Computed values

compound  space group  experiment  functional  result
AgIrF6  P-1  -  DFT (r2SCAN)  heat of formation -1.61 eV per atom
Bi3O3(OH)S  P21/m  -  r2SCAN+rVV10  volume 15.2 A^3/atom
Rb2HgSe  Fm-3m  -  r2SCAN+rVV10  volumetric mass density 5.51 g/cc; cohesion energy 2.19 eV per atom
HfPtGa  P63/mmc  -  DFT (PBE)  heat of formation -0.85 eV per atom
Cs2NaAcCl6  Fm-3m  -  r2SCAN+rVV10  heat of formation -2.52 eV per atom
Mn5H2F8  P42/mnm  -  r2SCAN+U  heat of formation -2.33 eV per atom
IrTeI  P3m1  -  hybrid DFT (HSE06)  calculated E_gap 1.40 eV
TiTa2O7  C2/c  -  DFT (PBE)  volume 11.8 A^3/atom
UPdAs  P-3m1  -  DFT (r2SCAN)  heat of formation -0.91 eV per atom
HfTiN2  P4/nmm  -  DFT (r2SCAN)  volumetric mass density 9.86 g/cc; cohesion energy 7.05 eV per atom; total DOS at the Fermi energy 0.38 per eV per atom
CsSnO2F  P4/mmm  -  DFT (r2SCAN)  heat of formation -1.96 eV per atom
SnCl2  Pmn21  SnCl2 (Pnma): band gap = 3.9 eV (300 K, diffuse reflectance)  hybrid DFT (HSE06)  calculated minimum direct energy gap 3.98 eV
Hf2Ni2Sn  P3m1  -  DFT (r2SCAN)  largest local moment 0.44 μB; J_s 0.00 T; absolute spin polarisation at the Fermi level 0.0 %; energy gain of the FM state over the most stable alternative spin configuration -4.8 meV per magnetic atom
Fe2OCl4  C2/c  -  r2SCAN+U+rVV10  largest local moment 3.56 μB; J_s 0.00 T; energy gain of the FM state over the most stable alternative spin configuration -196.6 meV per magnetic atom
CrMo(PO4)2  C2/m  -  DFT (r2SCAN)  magnetization M 0.00 μ_B/atom
CoNbCl6  R3  -  r2SCAN+U  volumetric mass density 2.97 g/cc; formation energy with respect to competing phases 42 meV atom⁻¹